DFT results

NbWTe4 [Cm, #8] / SCAN / DOS within ~0.2 eV of E_F 0.486 states/eV per atom
AlB3N4 [Imm2, #44] / GLLB-SC / effective mass of electrons 0.88 m_0
In4B3P7 [Cm, #8] / MS2 (remark: doubtful: it includes the strain energy of another functional's geometry) / ΔE_f -0.1 eV per atom
HfTe2 [P-3m1, #164], -3% uniaxial deformation along [1-100] / PBE+D3(BJ) (remark: without LO-TO splitting) / top zone-centre optical mode 188 1/cm
KScPb2O6 [Amm2, #38] / PBEsol / ΔE_f -1.5 eV per atom
NaAu [Fd-3m] / LDA+SOC / calculated E_g 0.0 eV
FeCoAgPb [F-43m, #216], P = 3 GPa / PBEsol (remark: doubtful) / DOS within ~0.2 eV of E_F 0.597 states/eV per atom / spin polarization around the Fermi energy -35.45 %
La2ZnVO6 [P4/mmm] / PBEsol / density ρ 6.966 g/cm3 / average nearest-neighbor distance 2.054 Å / a-axis lattice constant 3.838 Å / lattice constant c 7.934 Å / mean distance between the lanthanum site and the 12 closest atoms 2.750 Å
YAgOS [R3m] / SevenNet-0 (machine-learned potential) / average volume per atom 18 Å3/atom
rock-salt HfN [Fm-3m] / PBE / ΔE_f -1.9 eV per atom [observed: formation enthalpy -88.2 kcal/mol, or -1.91 eV/atom (B1, 298 K)]
ordered PbHf0.5Zr0.5O3 [P4/mmm, #123], P = 16 GPa / MACE-MPA-0 (machine-learned potential) / lowest zone-center optical phonon frequency (negative if imaginary) -119.3 1/cm
NaMn3F7 [Imma, #74] / PBE+U / average volume per atom 14 Å3/atom
CaZnZr2O6 [P4/mmm] / rigid-ion Morse (force field) (remark: without LO-TO splitting) / top zone-centre optical mode 926 1/cm
ordered Hf0.5Zr0.5O2 [I-4m2, #119], applied [110]–[001] shear of +4.5% / r2SCAN / static relative permittivity 14 [observed: Hf0.5Zr0.5O2 (alloy, mixed orthorhombic/tetragonal): static permittivity 61 (298 K, 10 nm ALD film, oxygen-deficient (0.1 s ozone dose), 1 kHz, zero bias, small-signal capacitance)]
CSi3 [Pmma, #51] / LDA / DOS within ~0.2 eV of E_F 0.152 states/eV per atom
ordered Zn0.5Cd0.5Se0.5Te0.5 [Pmm2, #25], +1% uniaxial deformation along [010] / GLLB-SC / effective mass of electrons 0.10 m_0
rock-salt BaO [Fm-3m, #225] / LDA / density ρ 6.182 g/cm3 / average nearest-neighbor distance 2.741 Å / a-axis lattice constant 5.482 Å / mean distance between the oxygen site and the 6 closest atoms 2.741 Å [observed: density 6.02 g/cm³ (halite type), a = 5.542 Å (NaCl type)]
ordered Ge0.875Sn0.125 [Pmn2_1, #31] / LDA / ΔE_f 0.1 eV per atom
Cs2S3 [Cmc2_1, #36] / PET-OMat-S (machine-learned potential) / average volume per atom 37 Å3/atom [observed: volume 34.21 Å³/atom (diffraction)]
Sr2MgOsO6 [Fm-3m, #225] / MACE-MPA-0 (machine-learned potential) / average volume per atom 13 Å3/atom
NiO [R-3m, #166] / PBE+U / calculated E_g 3.2 eV [observed: band gap 4.0 eV (powder, O K-edge x-ray emission and absorption)]
TaPbPCl, atomically thin sheet / BLYP (remark: doubtful) / work function Φ 3.4 eV
Cu3Si [P-6m2, #187] / RPBE (remark: doubtful) / Fermi-surface average of v_F 8.348 10⁵ m/s
Ba2ZrSnO6 [Fm-3m, #225] / optB88-vdW / average volume per atom 15 Å3/atom